## C6H2F4O2 (P21/c), +1% biaxial strain in the (010) plane
HSE06+D3(BJ) results
remark: without LO-TO splitting
highest zone-center phonon: 3513 cm-1

## wurtzite BP (P63mc), +2.25% shear strain between [1-100] and [11-20]
mBEEF results
electron effective mass: 0.32 m_e
lab value: unstrained BP (zincblende, F-43m): electron mass 0.67 m_e (300 K)

## Sc5Ge3 (P63/mcm, No. 193), +2.4% uniaxial strain along [1-100], other dimensions held
HISS results
density of states within about 0.4 eV of the Fermi level: 0.405 states/eV per atom
energy relative to the unstrained cell: 7.781 meV/atom
uniaxial stress, positive in tension: 5.050 GPa

## LiBa2CuP2 (P-6m2)
PBEsol results
calculated band gap: 0.27 eV

## YTaN2O (Pmc21), at 20 GPa
HSE06 results
calculated band gap: 1.79 eV
lab value: YTaN2O (alloy, Pnma) at ambient pressure: band gap 2.1 eV (diffuse reflectance)

## NaBe4As3 (P4/mmm, No. 123)
AM05 results
volume: 16.2 Å³/atom

## ilmenite-type MgGeO3 (R-3), -0.5% uniaxial strain along [1-100]
mBJ results
calculated smallest direct gap: 6.297 eV
lab value: unstrained MgGeO3 (Pbca): optical gap 5.68 eV (polycrystal, 295 K, diffuse reflectance)

## TaNb2MoS8 (P-6m2, No. 187)
MS-B86bl results
density of states within about 0.4 eV of the Fermi level: 0.511 states/eV per atom

## MoWPt4 (C2/m, No. 12)
PBEsol results
volume: 14.9 Å³/atom

## CoPtNi2Si4 (I4mm, No. 107)
HSE06 results
volume: 11.9 Å³/atom

## W3MoSe4Te4 (Cm, No. 8), -1% uniaxial strain along [100]
rev-vdW-DF2 results
remark: doubtful
electron effective mass: 0.53 m_e

## LaYAl2O6 (R32, No. 155)
PBEsol results
volume: 10.5 Å³/atom

## PbAl2ZrO6 (R32)
LAK results
formation energy: -2.83 eV/atom

## Lu2IrCrO8 (Cmmm, No. 65)
r2SCAN results
density of states within about 0.4 eV of the Fermi level: 0.333 states/eV per atom
spin polarisation near the Fermi level: 67.25 %
largest spin moment on one atom: 1.646 μB

## SnHg3S4 (P-43m, No. 215)
PBEsol results
remark: doubtful: the gap is so narrow that the bands may be inverted
hole mass (harmonic mean over directions): 0.893 m_e

## RbMg4As3 (P4/mmm, No. 123), on the lattice of RbMg4Sb3
r2SCAN results
hole mass (harmonic mean over directions): 0.801 m_e

## Zr2MnCu (Immm)
PBEsol results
formation energy: -0.11 eV/atom

## NiAg5In4 (C2/m, No. 12), +1.2% biaxial strain in the (001) plane
HSE06 results
remark: doubtful
energy relative to the unstrained cell: 1.567 meV/atom

## InSb3S2Te4 (Pm), -2% biaxial strain in the (001) plane
HSE06+D3 results
calculated band gap: 0.48 eV

## triclinic rubrene (C42H28)
HSE06+D3 results
remark: doubtful
hole mass (harmonic mean over directions): 2.488 m_e

## Ti6IrBi (Pm-3, No. 200), at 6 GPa
HISS results
volume: 16.1 Å³/atom

## Ti3PtO (Pm-3m)
r2SCAN results
volume: 13.6 Å³/atom

## Rb2CsNbO4 (I-4)
vdW-DF2 results
remark: doubtful: it includes the strain energy of another functional's geometry
energy relative to the I-42m order: 21.24 meV/atom

## Ba3BiAs4 (Immm, No. 71), +0.75% uniaxial strain along [001]
HSE06 results
calculated band gap: 0.00 eV

## VSn3S6Se2 (C2, No. 5)
PBEsol results
density: 4.553 g/cm³
mean distance to the nearest neighbour: 2.473 Å
lattice constant a: 12.46 Å
lattice constant b: 7.297 Å
lattice constant c: 7.288 Å
β of the conventional cell: 123.5 °

## Fe6GaGe (P4/mmm, No. 123), -1.5% biaxial strain in the (001) plane
PBEsol results
lattice constant a: 3.539 Å
lattice constant c: 7.331 Å
density: 8.634 g/cm³
mean distance to the nearest neighbour: 2.502 Å
shortest distance from Fe to its first shell of neighbours: 2.502 Å
longest distance from Fe to its first shell of neighbours: 2.551 Å

## GaAl3P2Sb2 (Amm2, No. 38), -2% uniaxial strain along [001]
HSE06 results
electron effective mass: 0.20 m_e

## C7H11NO5 (P-1, No. 2)
rVV10 results
calculated band gap: 2.66 eV

## U2CoS5 (C2/c, No. 15)
HSE06 results
largest spin moment on one atom: 1.897 μB

## Heusler TiCu2Al
AM05 results
volume: 13.2 Å³/atom
lab value: volume 13.66 Å³/atom (diffraction)

## GeBiTe3 (R-3, No. 148)
MACE-MPA-0+D3(BJ) (machine-learned potential) results
formation energy: -0.16 eV/atom

## body-centered tetragonal NbO2 (I41/a, No. 88), +1% biaxial strain in the (001) plane
r2SCAN results
energy relative to the unstrained cell: 2.674 meV/atom
mean in-plane stress, positive in tension: 3.602 GPa